Calculated properties

magnesium titanium vanadium sulfide (Mg₂Ti₃VS₈) (space group Cm) / r2SCAN meta-GGA / magnetic moment: 0.36 μ_B/atom
intermetallic MnFeNi₄ (space group C2/m) / r2SCAN meta-GGA / magnetic moment: 1.51 μ_B/atom
calcium magnesium bismuth antimonide (Ca₂MgBiSb) (space group Cmc2₁) / r²SCAN+rVV10 shifted to the HSE06 gap / calculated excess of the optical onset over the energy gap: 0.84 eV / photon energy at which the direct absorption coefficient reaches 10 μm⁻¹: 2.29 eV / direct-transition absorption coefficient α(589 nm): 5.4 per μm / ideal PCE at 0.5 μm absorber thickness (direct transitions only): 12.4 %
sumanene (C₂₁H₁₂) / r²SCAN+rVV10 / V/N: 8.8 A^3/atom [experiment: volume 9.36 Å³/atom (296 K, diffraction)]
intermetallic VMn₂Ga₅ (space group I4/mmm) / r2SCAN meta-GGA / ρλ figure of merit along the worst transport axis: 21.6 ×10⁻¹⁶ Ω m² / spin polarization of the current: 35 %
cesium thallium niobium bromide (CsTlNbBr₆) (space group C2/c) / r²SCAN+rVV10 / conduction-band density-of-states effective mass: 6.4 m0 / CB effective density of states at room temperature: 4e+20 cm^-3 / energy of the next same-spin conduction band above the lowest conduction band: 0.00 eV / spin splitting between the conduction band edges: 0.47 eV / effective mass of a hole (m*h): 3.9 m0 / hole density-of-states effective mass: 2.6 m0
cesium rubidium aluminum fluoride (CsRbAl₂F₈) (space group R3̄) / r2SCAN meta-GGA / electric field gradient (EFG) Vzz at cesium nuclei: -4.81 ×10²¹ V/m² / asymmetry parameter η of the Cs EFG tensor: 0.00 / Cs quadrupolar coupling constant CQ (absolute value): 0.399 MHz / max. NQR freq. (Cs): 0.085 MHz / electric field gradient (EFG) Vzz at rubidium nuclei: -0.41 ×10²¹ V/m² / asymmetry parameter η of the Rb EFG tensor: 0.00
yttrium scandium platinum silicide (YScPt₄Si₂) (space group Amm2) / r2SCAN meta-GGA / imaginary dielectric function ε2 (interband only) at 0.5 eV: 16 / imaginary dielectric function ε2 (interband only) at 0.75 eV: 14 / imaginary dielectric function ε2 (interband only) at 1 eV: 12 / imaginary dielectric function ε2 (interband only) at 1.25 eV: 16 / imaginary dielectric function ε2 (interband only) at 1.5 eV: 17 / imaginary dielectric function ε2 (interband only) at 2 eV: 19